Formula & Space group & System & Method & Remark & Result & experiment \\
\hline
Na₃TeH & P6₃/mmc & Sb on the Te site (SbTe), 1 in every 6 substituted & mBJ & - & cell spin magnetic moment 1 μ_B; largest local magnetic moment (spin contribution) 0.296 μ_B & - \\
CoPt₂Pd & P4/mmm & - & EAM (force field) & - & polycrystalline shear modulus in the Voigt-Reuss-Hill approximation 64.47 GPa; modulus of elasticity (Hill average) 178.2 GPa; elastic stiffness c11 365.9 GPa; elastic stiffness c12 188.3 GPa; elastic stiffness c13 225.2 GPa; elastic stiffness c33 273.2 GPa & - \\
CaGe2O5 & P-1 & Na substituting for Ge (site 1 of 3), 1 in 8 & hybrid DFT (HSE06) & doubtful: two programs disagree under PBEsol & largest local magnetic moment (spin contribution) 0.793 μ_B & - \\
CdHg2Zn2Se5 & R3m & - & PET-MAD-S 1.6 (machine-learned potential) & - & polycrystalline shear modulus in the Voigt-Reuss-Hill approximation 18.15 GPa; modulus of elasticity (Hill average) 48.69 GPa; elastic stiffness c11 76.34 GPa; elastic stiffness c12 37.21 GPa; elastic stiffness c13 34.67 GPa; elastic stiffness c33 96.63 GPa & - \\
SrRh4Ga6 & P-6m2 & neutral Ga vacancy (4-fold site), 33-atom cell & DFT-PBEsol & - & mean outward relaxation of the nearest neighbours around the defect -0.043 Å; displacement d_max of the most displaced host atom 0.148 Å & - \\
Hf₂ZrN & Cmmm & (100)-oriented surface, 9.6 Å thick & DFT (r2SCAN) & - & vacuum work function 4.14 eV & - \\
FeCo₄Ni₃ & R3m & (11-20)-oriented surface, 3.7 Å thick & GAM & - & largest local magnetic moment (spin contribution) 3.037 μ_B & - \\
cesium diiodobromide (CsI₂Br) & Pnma & (001)-oriented surface, 14.5 Å thick & PBEsol+D3(BJ) & doubtful: it includes the strain energy of another functional's geometry & surface energy γ 0.24 J/m² & - \\
Zr3Ta4C7 & C2/m & Ti substituting for Zr (site 1 of 2), 1 in 9 & DFT (r2SCAN) & - & energy of substitution 0.29 eV & - \\
ZrAgAl & - & slab cut parallel to the (001) plane, about 11 Å thick, orientation given in the ordered crystal's axes, with mercury in place of the outermost silver & optB86b-vdW & - & DOS near EF (about ±0.2 eV) 0.575 states/eV per atom & - \\
Cs₃SO₄F & P-43m & neutral H interstitial (Hᵢ), 36-atom simulation cell, with respect to the elemental phases & DFT (r2SCAN) & - & defect formation energy 2.50 eV & - \\
Ca₂Al₂Se₅ & P-3m1 & neutral native Se interstitial (Seᵢ), 36-atom simulation cell, with respect to the elemental phases & r2SCAN+D3(BJ) & - & defect formation energy 1.45 eV & - \\
Cd₂P₃I & C2/c & (010)-oriented surface, 9.3 Å thick & optB86b-vdW & doubtful: it includes the strain energy of another functional's geometry & surface energy γ 0.89 J/m² & - \\
Sc₃Pd₂Al₃Si & P-62m & (10-10)-oriented surface, 6.1 Å thick & r2SCAN+SOC & - & surface energy γ 1.63 J/m² & - \\
Y3Sc2 & R-3m & - & DFT (r2SCAN) & - & enthalpy of formation 0.09 eV per atom & - \\
FeB & Cmcm & - & DFT (r2SCAN) & - & net magnetic moment μ 0.87 Bohr magnetons per atom & FeB (Pnma): saturation moment per atom 0.549 μB (powder, magnetometry) \\
VPt12Au3 & P4/mmm & neutral Pt vacancy (site 2 of 5), 32-atom cell & PBEsol+DMFT & - & long-time d-shell moment in the paramagnet (maximum over sites) 0.738 μ_B; instantaneous d-shell moment (maximum over sites) 1.988 μ_B & - \\
Rb₂AuCuTe₂ & - & slab cut parallel to the (100) plane, film thickness ~8 Å, plane indexed on the ordered lattice & DFT (r2SCAN) & doubtful & freestanding-film absorptance A(589 nm) 4.368 % & - \\
Bi₃Se₃O & P6₃/m & - & DFT-PBEsol & doubtful & DOS near EF (about ±0.4 eV) 0.319 states/eV per atom & - \\
ZrMo₂VS₈ & Imm2 & - & HSE06+D3(BJ) & - & largest local magnetic moment (spin contribution) 1.097 μ_B & - \\
Ca₂MgSe₃ & Immm & - & DFT (r2SCAN) & - & directional harmonic mean hole mass ⟨1/mh*⟩⁻¹ 0.468 m₀ & - \\
TiPdAu₂ & Pmmn & (100)-oriented surface, 4.7 Å thick & DFT (r2SCAN) & - & average distance from each atom to its closest neighbor 2.596 Å; height difference between the highest and lowest nuclei in the film 2.677 Å; minimum distance between any two atoms 2.460 Å & - \\
PtNi₃Al₄ & I4/mmm & neutral Pt vacancy (VPt), supercell of 32 atoms & hybrid DFT (HSE06) & - & DOS near EF (about ±0.4 eV) 0.314 states/eV per atom & - \\
titanium(II) bromide (TiBr₂) & C2/m & two-dimensional crystal, 4-layer & r2SCAN+D3(BJ) & - & ionization potential (IP) 4.45 eV & - \\
MnRh2Ga & Fm-3m & (110) surface, 4.2 Å film & DFT (r2SCAN) & - & spin polarization near EF 30.61 %; largest local magnetic moment (spin contribution) 4.171 μ_B & - \\
Ca₂MgAu & P4/mmm & (110)-oriented surface, 7.6 Å thick & SG4 & doubtful & DOS near EF (about ±0.2 eV) 0.873 states/eV per atom & - \\
YScCu₂Ga₂ & P-3m1 & Zr on the Sc site (ZrSc), 1 in every 6 substituted & DFT-PBEsol & - & DOS near EF (about ±0.4 eV) 0.583 states/eV per atom & - \\
Ti₄Ni₂P₃ & Amm2 & (010)-oriented surface, 5.4 Å thick & HSEsol & doubtful: it includes the strain energy of another functional's geometry & surface energy γ 2.63 J/m² & - \\
wurtzstannite copper zinc silicon selenide & - & Ga on the Si site (GaSi), 1 in every 4 substituted & hybrid DFT (HSE06) & - & computed largest energy gap near the Fermi level 1.614 eV; computed gap between the highest occupied and lowest unoccupied levels 0.000 eV & undoped Cu2ZnSiSe4 (orthorhombic, wurtzite-derived, Pmn21): band gap 2.2 eV \\
Rb₂CaBr₄ & C2/m & Se on the Br site (SeBr) (next to 2 Ca), 1 in every 20 substituted & BEEF-vdW & - & cell spin magnetic moment 1.009 μ_B; largest local magnetic moment (spin contribution) 0.494 μ_B & - \\
CaTi2Ga4 & I4/mmm & - & DFT-PBEsol & - & bulk modulus B0 89 GPa & - \\
Pt₃Al & I4/mcm & W on the Pt site (WPt) (site 1 of 2), 1 in every 24 substituted & DFT-PBEsol & - & energy of substitution 1.21 eV & - \\